Computed values

crystal; space group; method; volume [Å³ per atom]; experimental value
GdN; Fm-3m, No. 225; BEEF-vdW; 15.8; volume 15.62 Å³/atom (diffraction)
B2 IrAl; Pm-3m; HSE06; 13.3; -
rock-salt AgCl; Fm-3m, No. 225; vdW-DF3-opt2; 20.9; volume 21.33 Å³/atom (diffraction)
KSb5S8; Pc; r2SCAN+rVV10; 25.8; -
monoclinic Cu2GeS3; Cc, No. 9; optB86b-vdW; 18.5; -
cubic Laves phase Zn2Zr; -; HSE06; 16.9; volume 16.86 Å³/atom (diffraction)
Ga2MgS4; C2/c, No. 15; B3LYP; 22.2; volume 20.81 Å³/atom (diffraction)
tellurobismuthite (Bi2Te3); -; PET-MAD (a learned potential that was trained on r2SCAN), at its own relaxed structure and not DFT's; 36.2; volume 33.87 Å³/atom (diffraction)
beta-AgI; P63mc; r2SCAN0; 35.8; volume 34.03 Å³/atom (diffraction)
B11 AgZr; -; B3LYP; 20.9; volume 19.85 Å³/atom (diffraction)
B2 YIr; Pm-3m; PBE; 20.2; volume 19.65 Å³/atom (diffraction)
sursassite (Mn2Al3Si3O14H3); -; PBE+U; 9.4; volume 9.33 Å³/atom (diffraction)
rock-salt FeO; -; rev-vdW-DF2; 9.6; volume 10.12 Å³/atom (298 K, diffraction)
CeTe3; Cmcm, No. 63; r2SCAN; 32.4; CeTe3 (Ama2): volume 31.13 Å³/atom (diffraction)
olivine-type NiLiPO4; -; PBE; 10.1; volume 9.81 Å³/atom (diffraction)
Cr2GeC MAX phase; -; HSE06; 12.3; -